Calculated properties

compound; symmetry; theory; result; measured
BiMn2O5; Pbam; r2SCAN+D4; Mn spin moment 3.17 Bohr magnetons; -
spinel MnCr2S4; Fd-3m; PBE0; "Mn spin moment 4.30 Bohr magnetons; Cr spin moment 2.92 Bohr magnetons"; ordered moment = 4.7 μB (for Mn, at 4.2 K, by neutron diffraction), ordered moment = 3 μB (for Cr, at 4.2 K, by neutron diffraction)
pyrophanite (manganese(II) titanate); -; vdW-DF2; Mn spin moment 3.96 Bohr magnetons; ordered moment = 4.55 μB (powder, for Mn, 4.2 K, neutron diffraction)
rhombohedral manganese phosphorus triselenide (MnPSe3); R-3, No. 148; vdW-DF-cx; Mn spin moment 4.15 Bohr magnetons; ordered moment = 4.67 μB (for Mn, give or take 0.15, at 15 K, by neutron total scattering, on a powder)
cubic potassium manganese trifluoride; -; r2SCAN+rVV10; Mn spin moment 4.18 Bohr magnetons; ordered moment = 5.1 μB (perovskite, for Mn, neutron diffraction)
cubic perovskite thallium manganese chloride; Pm-3m, No. 221; r2SCANh; Mn spin moment 4.44 Bohr magnetons; TlMnCl3 (phase not stated): ordered moment = 4.7 μB (for Mn, 4.2 K, neutron diffraction)
tetragonal MnNi; P4/mmm, No. 123; rev-vdW-DF2; "Mn spin moment 2.96 Bohr magnetons; Ni spin moment 0.00 Bohr magnetons"; MnNi (ordered, alternate (001) Ni and Mn layers): ordered moment = 4 μB (for Mn, neutron diffraction)
orthorhombic sodium manganese trifluoride (NaMnF3); Pnma, No. 62; PBE+U; Mn spin moment 4.26 Bohr magnetons; -